When Ti5ZnBi3 [P63/mcm] is calculated with r2SCAN+rVV10, the mean atomic volume is 18.7 A^3/atom. We ran r2SCAN on RbAu [Pnma] and found that its mean atomic volume is 36.0 A^3/atom. When RbAu (Pm-3m) is measured, the volume is 34.64 Å³/atom (diffraction). When Ti₂WS₈ [P2₁/m] is calculated with Boltzmann equation in r2SCAN+rVV10, the orientation-averaged phonon thermal conductivity at 300 K from r²SCAN Boltzmann transport calculations is 12.58 W/(m·K), the r2SCAN BTE coherent share of κ_lat at 300 K is 2 % and the mean relative phonon linewidth at 300 K (dispersion-corrected r2SCAN) is 2.5 %. We ran derived from perturbation theory for the dielectric response (r2SCAN) on MoO₂Cl₂·H₂O [Pmn2₁] and found that its highest principal index of refraction is 1.99 and its largest principal value of Z*(Mo) is 6.70 e. We ran r2SCAN on CaTh₂As₃ [Immm] and found that its r2SCAN resistivity of a square wire of width 8 nm at 300 K is 44.5 uOhm cm. We ran PBEsol on PrPd₄Ag₅ [P4/mmm] and found that its resistivity of a square wire of width 8 nm at 300 K is 19.5 uOhm cm. We ran G0W0 from r2SCAN (with r2SCAN's spin-orbit coupling added) on SrBiO₂I [Cmcm] and found that its calculated lowest direct energy gap at the G0W0 level including spin–orbit interaction is 4.60 eV and its calculated energy of the minimum direct gap above E_g in G₀W₀ with SO coupling is 0.21 eV. When TiOF [P4/mmm] is calculated with r2SCAN+U, the maximum local moment m_max is 0.62 Bohr magnetons, the magnetisation μ_0M is 0.00 T, the abs(P(E_F)) is 0.0 % and the energy change from FM to the most stable non-FM ordering is -94 meV per magnetic atom. When Cs₂NaBiCl₆ [Fm-3m] is calculated with the Bethe-Salpeter equation (on r2SCAN's bands), the BSE-calculated electron–hole binding energy of the lowest-lying spin-singlet exciton is 1.076 eV, the energy of the first bright exciton relative to the lowest singlet exciton is 0.000 meV, the total oscillator strength f_tot of the first bright exciton is 1.73 per nm³ and the exciton singlet–triplet splitting is 810.6 meV. When Zn₂AlTaN₄ [I-4] is calculated with HSE06, the calculated band gap is 4.00 eV. We ran r2SCAN on TlGaBr₂F₂ [P4/mmm] and found that its mean atomic volume is 22.1 A^3/atom. When GeNF [P2₁3] is calculated with r2SCAN, the total magnetic moment per atom is 0.00 μB per atom. When AcZnPO [P4/nmm] (temperature: 300) is calculated with PBEsol, the κ_L in the highest-conductivity direction (BTE, PBEsol, 300 K) is 10.22 W/(m·K), the phonon thermal conductivity κ_ph in the direction of poorest heat conduction at 300 K calculated with PBEsol is 3.10 W/(m·K), the ratio of highest to lowest directional phonon thermal conductivity at 300 K calculated with PBEsol is 3.3, the κ_l,avg (300 K, isotopically pure, BTE, PBEsol) is 7.96 W/(m·K), the average phonon linewidth-to-frequency ratio at 300 K from the Boltzmann transport equation with PBEsol is 1.8 % and the MFP above which phonons contribute half of κ_L at 300 K from the Boltzmann transport equation with PBEsol is 30.2 nm. We ran r2SCAN on Ca₂Pd₂Cd [Immm] and found that its mean atomic volume is 22.6 A^3/atom. When Sr3Al2Ge2 [Immm] is calculated with anisotropic Eliashberg theory in PBEsol, the superconducting critical temperature T_c (anisotropic Migdal–Eliashberg) is 0.0 K. When MnSiP2 [I-42d] is calculated with r2SCAN+rVV10, the mean atomic volume is 19.4 A^3/atom. We ran r2SCAN+D4 on LuTeCl [Pmmn] and found that its mean atomic volume is 31.7 A^3/atom. We ran r2SCAN on Rb2ZnTiO4 [I-4] and found that its mean atomic volume is 17.2 A^3/atom. When BaPb2As2 [R-3m] is calculated with HSE06 with spin-orbit coupling, the E_g (HSE06+SOC) is 0.13 eV, the E_inv (HSE06, negative for inverted bands) is -0.16 eV and the HSE06 topological band gap is 0.13 eV. We ran r2SCAN on HfNb4SnC4 [R-3m] and found that its total magnetic moment per atom is 0.00 μB per atom. When ordered Mg₀.₅Zn₀.₅Rh [Fm-3m] is calculated with r2SCAN, the volumetric mass density is 8.80 g/cm^3, the energy above the lowest-energy combination of other phases is 7 meV/atom, the cohesive energy per atom is 3.97 eV per atom and the DOS at E_F is 0.48 per eV per atom. When NaLiSiS₃ [Cc] is calculated with r2SCAN, the modulus of rigidity is 15 GPa and the Young's modulus is 39.4 GPa. When Ag₂Cd₅In₄Se₁₂ [P2₁] is calculated with r2SCAN+rVV10, the total magnetic moment per atom is 0.00 μB per atom. We ran r2SCAN, from the optical spectrum on LiTiO₂ [I4₁/amd] and found that its plasma frequency ω_p of the free electrons is 2.75 eV.